| compound | space group | case | measured | theory | calculated band gap [eV] |
|---|---|---|---|---|---|
| NaBiZr2O6 | P4/mmm | - | - | rSCAN | 2.37 |
| CdCl2-type nickelous chloride | - | (0001) biaxial strain, ε = -3% | unstrained NiCl2 (R-3m): band gap = 4.7 eV (single crystal, 100 K, photoconductivity) | B3LYP | 3.74 |
| SbNbO₄ | P2₁/c | - | SbNbO4 (Pna21): band gap = 3.1 eV (powder) | PBE | 1.99 |
| CsCl-type CoFe | - | uniaxial strain ε = -2% along [110] | unstrained CoFe (phase not stated): band gap = 0 eV (metallic, no gap) | RPBE | 0.00 |